ZrSe3, sheet, +0.8% biaxial strain in its plane; DFT (PBEsol); computed smallest direct gap: 0.561 eV
wurtzite zinc sulfide (P6₃mc), +1% biaxial strain in the (0001) plane; GLLB-SC; computed smallest direct gap: 3.705 eV [experimental value: unstrained ZnS (2H, P63mc): band gap = 3.91 eV (2 K, gap at Gamma)]
monoclinic AlGa₃N₄ (Pm), +4.5% shear strain between [010] and [001]; GW (G0W0 from PBE); computed smallest direct gap: 3.604 eV [experimental value: AlGa3N4 (alloy, P63mc): band gap = 3.95 eV (film, 106 nm, 300 K, spectroscopic ellipsometry)]
hexagonal SnCdS₂ (P6̄m2); HSE06@PBE; computed smallest direct gap: 1.217 eV
trigonal YAlO₃ (P3m1), +2% biaxial strain in the (0001) plane, other dimensions held; GW (G0W0 from PBE); computed smallest direct gap: 4.252 eV
tetragonal Al₂LuLaO₆ (I4̄2m), +1.2% biaxial strain in the (100) plane; DFT (PBEsol); computed smallest direct gap: 3.685 eV
rhombohedral BiAg₃O₃ (R3c); HSE06@PBE; computed smallest direct gap: 2.753 eV
monoclinic cadmium metasilicate (CdSiO₃) (C2/m); DFT (PBE); computed smallest direct gap: 2.111 eV [experimental value: CdSiO3 (P21/c): band gap = 5.1 eV (powder, 10 K, synchrotron UV-VUV luminescence excitation edge)]
trigonal In₄Te₂SeS (P3m1), +6.75% shear strain between [0001] and [1-100]; revPBE+D3(BJ); computed smallest direct gap: 0.233 eV
monoclinic Ga₂Al₇P₃As₆ (Cm), -1.5% uniaxial strain along [100]; HSE06@PBE; computed smallest direct gap: 2.472 eV
trigonal Zn₄S₃O (P3m1), -2% biaxial strain in the (0001) plane; HSE06 hybrid DFT; computed smallest direct gap: 1.807 eV
tetragonal yttrium tantalate (YTaO₄) (P4̄m2), at 9 GPa; DFT (PBEsol); computed smallest direct gap: 2.839 eV [experimental value: YTaO4 (C2/c) at ambient pressure: band gap = 5.0 eV (transmittance)]